| Formula | Symmetry | System | Method | Remark | Result | experiment |
|---|---|---|---|---|---|---|
| GeO2 | P1 | - | PBEsol | - | density 2.963 g/cm³; mean distance to the nearest neighbour 1.748 Å; lattice constant a 5.157 Å; lattice constant b 7.440 Å; lattice constant c 7.446 Å; mean distance from the Ge site to its 4 nearest neighbours 1.754 Å | GeO2 (amorphous): density = 3600 kg/m³ |
| Sr2ZrTiO6 | P4/mmm | - | HSEsol | - | calculated band gap 3.2 eV | - |
| antimony | P6_3/mmc | - | PBEsol | - | density 7.679 g/cm³; mean distance to the nearest neighbour 3.197 Å; lattice constant a 3.505 Å; lattice constant c 4.949 Å; mean distance from the Sb site to its 12 nearest neighbours 3.351 Å | a = 3.33, c = 5.23 Å (diffraction); Sb (R-3m): density = 6.62 g/cm³ (as-cast) |
| cotunnite-type stannous chloride | - | biaxial ε_∥ = +3%, (100) plane | GLLB-SC | - | hole mass (harmonic mean over directions) 1.232 m_e | - |
| purple plague (Al2Au) | - | - | r2SCAN | without LO-TO splitting | top optical phonon 263 cm⁻¹ | - |
| VMo3P4 | Pmm2 | +3% uniaxial strain along [001], other dimensions held | PBE | - | mean distance to the nearest neighbour 2.455 Å; shortest distance from P to its first shell of neighbours 2.439 Å; longest distance from P to its first shell of neighbours 2.509 Å | - |
| Ta3V7Ge6 | P-62m | - | PBEsol | - | lattice constant a 7.358 Å; lattice constant c 4.941 Å; density 9.572 g/cm³; mean distance to the nearest neighbour 2.512 Å | - |
| MgSnO2 | Imma | +0.5% uniaxial deformation along [010] | SevenNet-l3i5+D3(BJ) (machine-learned potential) | - | energy relative to the unstrained cell 0.228 meV/atom; uniaxial stress, positive in tension 0.881 GPa | - |